Volume, by material and method

K2PbBe2F8 (R-3m)
- calculated, r2SCAN: 13.26 Å³/atom
- calculated, PBE: 14.19 Å³/atom
- calculated, r²SCAN+rVV10: 12.97 Å³/atom
- measured: 13.55 Å³/atom (diffraction)

α-SnF2 (C2/c)
- calculated, r²SCAN+rVV10: 16.68 Å³/atom
- calculated, r2SCAN: 17.59 Å³/atom
- measured: 17.76 Å³/atom (diffraction)

LaAuCd (P-62m)
- calculated, PBEsol: 24.26 Å³/atom
- calculated, r2SCAN: 25.21 Å³/atom
- calculated, r²SCAN+rVV10: 24.76 Å³/atom
- calculated, PBE: 25.68 Å³/atom
- measured: 24.74 Å³/atom (diffraction)

nesquehonite (MgCO3·3H2O)
- calculated, r²SCAN+rVV10: 8.53 Å³/atom
- measured: 8.95 Å³/atom (diffraction)

C16H20Cl2N4O4 (C2)
- calculated, r²SCAN+rVV10: 9.55 Å³/atom
- measured: 9.96 Å³/atom (180 K, diffraction)

tusionite (MnSn(BO3)2)
- calculated, r2SCAN: 10.09 Å³/atom
- calculated, r²SCAN+U: 10.13 Å³/atom
- calculated, HSE06: 10.12 Å³/atom
- calculated, PBE+U: 10.52 Å³/atom
- calculated, PBE: 10.42 Å³/atom
- measured: 10.15 Å³/atom (diffraction)

C10H8Cl2Cu2N2 (P21/c)
- calculated, r²SCAN+rVV10: 10.81 Å³/atom
- measured: 11.51 Å³/atom (293 K, diffraction)
- measured: 11.23 Å³/atom (100 K, diffraction)
- measured: 11.45 Å³/atom (293 K, diffraction)

Pb6In10S21 (C2/m)
- calculated, r2SCAN: 22.96 Å³/atom
- measured: 22.53 Å³/atom (diffraction)

BaAg2GeSe4 (I222)
- calculated, PBE: 27.92 Å³/atom
- calculated, PBEsol: 25.86 Å³/atom
- calculated, HSE06: 27.36 Å³/atom
- calculated, r2SCAN: 27.13 Å³/atom
- calculated, r²SCAN+rVV10: 26.36 Å³/atom
- measured: 26.44 Å³/atom (diffraction)

Rb2GaAs2 (P21/c)
- calculated, r²SCAN+rVV10: 33.63 Å³/atom
- measured: 34.19 Å³/atom (diffraction)

C6H7BrO4 (P-1)
- calculated, r²SCAN+rVV10: 10.21 Å³/atom
- measured: 10.88 Å³/atom (170 K, diffraction)

TaCl4F (I-4)
- calculated, r²SCAN+rVV10: 25.96 Å³/atom
- measured: 26.39 Å³/atom (diffraction)

YbAgSb (Pnma)
- calculated, r2SCAN: 24.31 Å³/atom
- calculated, r²SCAN+rVV10: 23.81 Å³/atom
- calculated, PBE: 24.77 Å³/atom
- measured: 24.57 Å³/atom (diffraction)

Tl3PS4 (Pnma)
- calculated, r2SCAN: 27.74 Å³/atom
- calculated, PBE0: 28.86 Å³/atom
- calculated, PBE: 29.46 Å³/atom
- calculated, LDA: 24.43 Å³/atom
- calculated, HSE06: 28.99 Å³/atom
- measured: 26.53 Å³/atom (diffraction)

pyrochlore Cd2Nb2O7
- calculated, PBE: 13.1 Å³/atom
- calculated, MACE-MPA-0 (machine-learned potential): 13.44 Å³/atom
- calculated, r²SCANh: 12.64 Å³/atom
- calculated, r2SCAN: 12.74 Å³/atom
- calculated, HSE06: 12.69 Å³/atom
- measured: 12.67 Å³/atom (diffraction)

CeRu2Si2 (I4/mmm)
- calculated, PBEsol: 16.56 Å³/atom
- calculated, LDA: 16.26 Å³/atom
- calculated, PBE0: 17.33 Å³/atom
- calculated, r2SCAN: 17.15 Å³/atom
- calculated, PBE: 17.16 Å³/atom
- measured: 17.15 Å³/atom (diffraction)